| Crystal | Space group | Case | experiment | Theory | Remark | Result |
|---|---|---|---|---|---|---|
| Al₂CTe | No. 160 | +3% shear strain between [1-100] and [0001] | - | GGA-PBEsol | - | mean nearest-neighbour distance 2.141 angstrom; shortest Al–neighbor distance in the first coordination shell 1.934 angstrom; maximum distance from Al to its first-shell neighbors 2.112 angstrom |
| Ga3InN4 | I4/mmm | - | - | MACE-MPA-0 (machine-learned potential) | - | lowest ω_opt(Γ) (< 0 if imaginary) -150.1 cm-1 |
| halite (NaCl) | - | - | static permittivity = 6.12 (298 K, at 10 kHz) | PBE+D3 | - | total (electronic + ionic) dielectric constant 6.7 |
| Tl3AsS3 | R3m | - | - | HSE06@PBE | - | theoretical direct band gap 1.281 eV |
| MoSSe | P-6m2 | at 2 GPa | MoSSe (P3m1): highest zone-centre phonon = 442 cm⁻¹ (film, 1 layer, 10 K, Raman) | LDA | without LO-TO splitting | ω_max(Γ) 468 cm-1 |
| dolomite-type CaB₂SnO₆ | - | at 12 GPa | - | AM05 | - | theoretical energy band gap 4.28 eV |
| CsSnClI₂ | No. 47 | - | - | revPBE | - | E_f -1.09 eV per atom |
| Li₂Zn₂PAs | No. 160 | +2.4% biaxial strain in the (0001) plane | - | GGA-PBE | - | lattice parameter a 4.246 angstrom; lattice parameter c 20.11 angstrom; calculated density 3.976 g cm⁻³; mean nearest-neighbour distance 2.522 angstrom; shortest Zn–neighbor distance in the first coordination shell 2.465 angstrom; maximum distance from Zn to its first-shell neighbors 2.989 angstrom |
| Rb₂AgYCl₆ | No. 225 | - | - | r²SCAN | - | V/N 30.0 A^3/atom |
| moganite (SiO₂) | - | - | SiO2 (P42/mnm): optical gap = 8.75 eV (single crystal, 290 K, optical absorption threshold) | PBE0@PBE | - | theoretical direct band gap 8.622 eV |
| α-MnS | No. 225 | on the lattice of MnSe | unstrained MnS (rock salt, Fm-3m): highest zone-centre phonon = 185 cm⁻¹ (infrared reflectance) | SevenNet-0 (machine-learned potential) | without LO-TO splitting | ω_max(Γ) 99 cm-1 |
| ZrPt3Si3Ge | Pm | - | - | r²SCAN | - | electronic DOS in a window of about ±0.2 eV centered on the Fermi energy 0.414 states/eV per atom |